Computed values

compound & space group & method & result & experimental value \\
\hline
Ca$_3$Ir$_2$CrO$_9$ & Cmcm & PBE+U & net magnetic moment μ 0.18 μ_B/atom & - \\
Co & Fm$\bar{3}$m & DFT-LDA & net magnetic moment μ 1.49 μ_B/atom & saturation moment per atom 1.7 μB (fcc, approximate value) \\
Nb$_3$CN$_2$ & R32 & DFT-LDA & lattice parameter a 5.110 angstrom; cell length c 8.497 angstrom; crystal density 8.264 g/cm^3; mean nearest-neighbor separation 2.213 angstrom & - \\
LiBr2F & P4/mmm & PET-MAD-S 1.6 (machine-learned potential) & mean atomic volume 22.0 A^3/atom & - \\
orthorhombic Cu$_3$AsS$_4$ & - & GGA-PBE & lattice parameter a 7.483 angstrom; b 6.496 angstrom; cell length c 6.202 angstrom; crystal density 4.338 g/cm^3; mean nearest-neighbor separation 2.292 angstrom; shortest Cu–neighbor distance in the first coordination shell 2.292 angstrom & a = 7.413, b = 6.44, c = 6.158 Å (diffraction, on the paper's own axes), density 4.45 g/cm³ (enargite, specific gravity) \\
TmFe2In & Fm-3m & MACE-MPA-0 (machine-learned potential) & incompressibility 78 GPa & - \\
NaSr$_4$V$_3$O$_{12}$ & Im$\bar{3}$m & PBE+U & highest spin moment of any atom 0.000 Bohr magnetons & - \\
BaSn$_3$O$_6$ & R3m & MACE-MPA-0 (machine-learned potential) & lowest q = 0 optical phonon frequency ν$_{opt}$ (minus sign if imaginary) -155.6 cm-1 & - \\